DFT results

LaTiTaO6 [P-31c], +1% biaxial strain in the (0001) plane, other dimensions held by PBEsol -> energy difference ΔE with respect to the unstrained lattice 3.410 meV/atom, average in-plane stress (tensile positive) 4.016 GPa
rutile germanium dioxide [P4_2/mnm, No. 136], under uniaxial strain of +1% in the [110] direction by r2SCAN -> static dielectric constant 13.3 [measured: unstrained GeO2 (P42/mnm): static permittivity 14.5 (single crystal, in the basal plane, infrared reflectance)]
CoAg5 [P4/mmm] by EAM (force field) -> shear modulus (VRH average) 37.26 GPa, Hill Young's modulus EH 100.7 GPa, c11 181.5 GPa, c12 65.37 GPa, c13 98.02 GPa, c33 130.1 GPa
LuSb2O4Cl [P4/mmm, No. 123], +2.4% biaxial strain in (100), no Poisson relaxation by r2SCAN (remark: doubtful: two programs disagree under PBEsol) -> calculated energy gap 1.28 eV